Calculated properties

[r2SCAN meta-GGA] rhombohedral AlGaO3 (aluminum gallium oxide) [R32, #155]: calculated smallest direct gap = 4.976 eV; vs measured: AlGaO3 (alloy, R-3c): band gap 6.45 eV (film, XPS energy-loss onset)
[HSEsol] Sc3In2Al3N8 [C2/m], C2/m order with 33% unlike pairs: calculated smallest direct gap = 2.804 eV
[revTPSS] Hf3SSe5, free-standing 2D crystal: calculated smallest direct gap = 0.705 eV
[r2SCAN+D3(BJ)] PtSeS [P3m1], -1.5% biaxial strain in the (0001) plane: calculated smallest direct gap = 0.935 eV
[HSE06@PBE] YGaP2 [P-4m2], on the lattice of InGaP2: calculated smallest direct gap = 1.303 eV
[r2SCAN meta-GGA] tetragonal SiS2, lattice fixed to that of GeS2: calculated smallest direct gap = 3.691 eV
[HSE06 hybrid DFT] double perovskite MgBa2TeO6: calculated smallest direct gap = 3.935 eV
[RPBE] Zr3N4 [Fd-3m]: calculated smallest direct gap = 0.796 eV; vs measured: Zr3N4 (cubic (c-Zr3N4), I-43d): band gap 1.6 eV
[HSE03] BiSbSeTe2, free-standing 2D crystal: calculated smallest direct gap = 1.322 eV
[DFT (PBEsol)] monoclinic InAlGa2O6 (indium aluminum gallium oxide) [Cm, #8], under uniaxial strain of +2.4% in the [100] direction: calculated smallest direct gap = 2.075 eV
[DFT (PBEsol)] monoclinic HfZrGe4Si2O16 [C2/m, #12], (001) in-plane biaxial strain of -2.25%: calculated smallest direct gap = 1.876 eV
[r2SCAN meta-GGA] chalcopyrite ZnSiAs2: calculated smallest direct gap = 1.426 eV; vs measured: smallest direct gap 2.12 eV (chalcopyrite, 300 K, A transition, pseudodirect material)
[HSE06 hybrid DFT] rhombohedral BaTiO3, (0001) in-plane biaxial strain of -1.6%: calculated smallest direct gap = 4.298 eV; vs measured: unstrained BaTiO3 (P4mm): smallest direct gap 3.05 eV (298 K, optical absorption)
[PBE0@PBE] tetragonal LiBeAs (lithium beryllium arsenide) [P4/nmm, #129]: calculated smallest direct gap = 2.615 eV
[HSE06@PBE] Ga2SeS, sheet: calculated smallest direct gap = 2.979 eV
[GFN1-xTB (tight binding)] hexagonal GeSiC2 [P-6m2, #187], under an applied pressure of 8 GPa: calculated smallest direct gap = 2.147 eV